Calculations on KTl₃Se₂ [C2/m] with HSE yield a calculated smallest direct band-gap energy E_g,dir of 1.57 eV, a calculated band gap with SOC of 0.74 eV, a mass density of 6.50 g/cc and a formation energy ΔE_cp relative to the most competing phases of 26 meV atom⁻¹.
Calculations on ZnGa₂O₄ spinel with HSE yield a calculated smallest direct band-gap energy E_g,dir of 4.56 eV.
With HSE, we obtain for AlS [R3m] a calculated smallest direct band-gap energy E_g,dir of 3.44 eV, a mass density of 2.00 g/cc and a formation energy ΔE_cp relative to the most competing phases of 1 meV atom⁻¹.
With HSE, we obtain for BaSF [C2/m] a calculated smallest direct band-gap energy E_g,dir of 3.68 eV. Experimentally, it has a band gap of 2.7 eV (optical reflectance).
With HSE, we obtain for CaMnF₆ [R-3] a calculated smallest direct band-gap energy E_g,dir of 5.58 eV.
Calculations on NaLaTiO₄ [P4/nmm] with r²SCAN yield a calculated smallest direct band-gap energy E_g,dir of 3.13 eV.
With r²SCAN+U, we obtain for FeP₃O₉ [Cc] a calculated smallest direct band-gap energy E_g,dir of 3.10 eV.
Calculations on LaLuO₃ [Pnma] with HSE yield a calculated smallest direct band-gap energy E_g,dir of 6.37 eV and a calculated band gap with SOC of 6.33 eV. Measurements on it find an optical gap of 5.6 eV (perovskite).
Calculations on CaGdAlO₄ [I4mm] with HSE yield a calculated smallest direct band-gap energy E_g,dir of 4.98 eV. When CaGdAlO4 (I4/mmm) is measured, the band gap is 4.5 eV (single crystal).
With HSE, we obtain for CdGaPS [R3m] a calculated smallest direct band-gap energy E_g,dir of 2.20 eV and a calculated band gap with SOC of 2.17 eV.
Calculations on MgGa₂GeN₄ [Pmn2₁] with HSE yield a calculated smallest direct band-gap energy E_g,dir of 3.63 eV.
With HSE, we obtain for Cs₂HgSe₂ [I4/mmm] a calculated smallest direct band-gap energy E_g,dir of 2.70 eV, a calculated band gap with SOC of 2.55 eV, a mass density of 4.24 g/cc and a formation energy ΔE_cp relative to the most competing phases of -74 meV atom⁻¹. As measured, Cs2HgSe2 (Pbam) has an optical gap of 3.0 eV (at an unstated temperature, by diffuse reflectance, on a powder).
With HSE, we obtain for CuZn₂AlTe₄ [I-4] a calculated smallest direct band-gap energy E_g,dir of 2.10 eV.
Calculations on Ag₂SiO₃ [Cmc2₁] with HSE yield a calculated smallest direct band-gap energy E_g,dir of 2.01 eV.
With HSE, we obtain for InSiSe₃ [R-3] a calculated smallest direct band-gap energy E_g,dir of 2.05 eV.
With HSE, we obtain for double perovskite Ba₂MgWO₆ a calculated smallest direct band-gap energy E_g,dir of 4.47 eV, a calculated band gap with SOC of 4.40 eV, a mass density of 7.23 g/cc and a formation energy ΔE_cp relative to the most competing phases of -44 meV atom⁻¹.